1. HfTe4Ti [P2/m], external pressure of 1.5 GPa: BEEF-vdW electronic DOS in a window of about ±0.2 eV centered on the Fermi energy 0.392 states/eV per atom
2. Co4Ge4NbTa3 [P-43m]: LDA ε(0) 29.8
3. Cs2La2SSe3 [P3m1]: rMS-RPBEl reciprocal of the direction-averaged inverse hole effective mass 0.950 m_0
4. Al4GaN2P3 [I-4m2]: LDA (remark: without LO-TO splitting) highest optical phonon frequency at Γ 601 cm^-1
5. AlLuMgO4 [Imma], +1% [010] uniaxial strain: PET-MAD-S 1.6 (machine-learned potential) volume per atom 11.5 Å³/atom
6. PdSi2V2 [Immm], at the lattice parameters of Ti2PdSi2: PET-OMAD-S (machine-learned potential) (remark: without LO-TO splitting) highest optical phonon frequency at Γ 490 cm^-1
7. Zr4SiSn [I422]: HSE electronic DOS in a window of about ±0.2 eV centered on the Fermi energy 0.383 states/eV per atom
8. N4Sn3 [R-3m]: SCAN0 theoretical band gap E_g 1.72 eV; vs observed: N4Sn3 (γ, spinel, Fd-3m): band gap 1.55 eV
9. Ag2Au3Zn [P4/mmm]: r²SCAN wavenumber of the lowest-lying optical phonon at the Brillouin zone centre (negative if imaginary) 41.76 cm^-1
10. Pd2Pt3 [P-3m1]: r²SCAN (remark: without LO-TO splitting) highest optical phonon frequency at Γ 203 cm^-1
11. CsH4N2Rb [Pm], at the lattice parameters of CsKH4N2: HSE theoretical band gap E_g 3.37 eV
12. Cd3Hg2S5 [R3m], -2% [0001] uniaxial strain: MS0 theoretical minimum vertical band gap 0.486 eV
13. MoN3Ti2Zr6 [C2/m], -1% [010] uniaxial strain: HSE volume per atom 16.6 Å³/atom
14. CoHf2 [I4/mcm]: HSE single-crystal elastic constant C33 256.6 GPa, single-crystal elastic constant C44 36.94 GPa, ν_VRH 0.402
15. Al6Sc2Y [P6/mmm]: MACE-MPA-0 (machine-learned potential) single-crystal elastic constant C44 69.53 GPa, ν_VRH 0.172, longitudinal acoustic velocity (polycrystalline average) 7.022 km s⁻¹, shear sound speed (polycrystalline) 4.418 km s⁻¹, Debye temperature Θ_D from the average sound velocity 541.1 K
16. Pt3SbZn2 [P-3m1], at the lattice parameters of Rh3Zn2Sb: OFR2 electronic DOS in a window of about ±0.2 eV centered on the Fermi energy 0.345 states/eV per atom
17. CdAt2 [I-42d]: DSH theoretical band gap E_g 3.05 eV
18. BeZn2Se3 [P3m1], at 1 GPa: HSE (remark: without LO-TO splitting) highest optical phonon frequency at Γ 535 cm^-1; vs observed: BeZn2Se3 (alloy, F-43m) at ambient pressure: highest zone-centre phonon 466 cm⁻¹ (Raman backscattering)
19. Au2MnSe4Zr [Fmm2]: GGA-PBEsol ΔH_f -0.35 eV/atom
20. Te [P3121], uniaxially strained by +1% along [0001], zero transverse strain: PBEsol+D3 (remark: doubtful: it relaxed to a cell whose proportions differ from the given one's by over 8%) wavenumber of the lowest-lying optical phonon at the Brillouin zone centre (negative if imaginary) 81.72 cm^-1
21. Br6Li2PRb [R-3]: SCAN+rVV10 theoretical minimum vertical band gap 3.150 eV
22. AgCaSe4SrY [P2/m]: r²SCAN volume per atom 26.3 Å³/atom
23. Au4Sc3Zr [I4mm]: revTPSS (remark: doubtful: it includes the strain energy of another functional's geometry) mixing energy relative to ZrAu and ScAu in the P4/nmm structure 31.55 meV/atom
24. CdMgS3Zn [Cm]: mTASK electron effective mass m* 0.29 m_0